| compound | space group | case | experiment | functional | remark | result |
|---|---|---|---|---|---|---|
| MoWS2Se2 | P-6m2 | - | - | rSCAN | - | CBM effective mass 0.62 m0 |
| MnCo3 | P2/m | - | Co0.75Mn0.25 (alloy, Fm-3m): saturation moment per atom 0.5 μB (magnetisation) | WC | - | net spin moment 2.05 μB per atom |
| akimotoite (magnesium metasilicate) | - | +1.5% equibiaxial strain in (0001) | unstrained MgSiO3 (enstatite, Pbca): band gap 8.8 eV (300 K, normal-incidence specular reflectance) | WC | - | theoretical E_gap 5.75 eV |
| Hf2MoN3 | P-3m1 | - | - | PET-MAD-S 1.6 (machine-learned potential) | without LO-TO splitting | highest Γ-point phonon frequency 584 cm-1 |
| MgCdZn2O4 | P3m1 | - | - | SevenNet-l3i5 (machine-learned potential) | - | formation enthalpy -1.59 eV atom⁻¹ |
| PbGe | P63mc | +1.5% biaxial strain in the (11-20) plane | - | rVV10 | - | N(E) within ~0.2 eV of EF 0.254 states/eV per atom; avg. Fermi velocity vF 4.907 10⁵ m/s; total energy per atom referenced to zero strain 3.231 meV per atom; mean biaxial stress (tension positive) 0.963 GPa |
| Sn2ZnH6 | I4/mmm | - | - | DFT (PBEsol) | - | D(EF) 0.123 states/eV per atom |
| barium hydride fluoride (BaHF) | F-43m | - | - | DFT (PBEsol) | without LO-TO splitting | highest Γ-point phonon frequency 746 cm-1 |